First-principles data

crystal & symmetry & functional & result & lab value \\
\hline
Fe2GeS4 & No. 111 & HSE06 & theoretical minimum direct band gap 2.06 eV & Fe2GeS4 (Pnma): band gap = 1.36 eV (direct) \\
Na2Tl12TiNb6O24 & No. 12 & r2SCAN with independent particles and HSE06's gap & Abbe number Vd 14.6; polarization anisotropy of the absorption onset 0.15 eV; high-frequency dielectric constant ε∞ in the independent-particle approximation 4.30; photovoltaic efficiency limit for an absorber thickness of 500 nm 1.1 %; absorption coefficient at 589 nm 0.00 per μm & - \\
K8Ba4Y4Se11SI3Br & No. 6 & r²SCAN & net spin moment 0.00 μB/atom & - \\
Sc3ZrN4 & No. 65 & r²SCAN & formation energy from the elements -2.16 eV per atom & - \\
CaNiSi2O6 & No. 15 & r2SCAN+U & incompressibility 125 GPa & bulk modulus = 124 GPa (single crystal, single-crystal X-ray P-V data to 7.76 GPa) \\
Na7Au9S8 & No. 5 & PBEsol & theoretical minimum direct band gap 2.09 eV & - \\
ScIr3B(110) & No. 221 & r2SCAN+rVV10 & specific surface energy 2.68 J m⁻² & - \\
LiZr2RhIrCuSn2 & No. 160 & phonons at Γ and the response to a field (r2SCAN+rVV10) & AMSET input static dielectric constant ε0 36.3; effective phonon energy for polar optical scattering 21 meV & - \\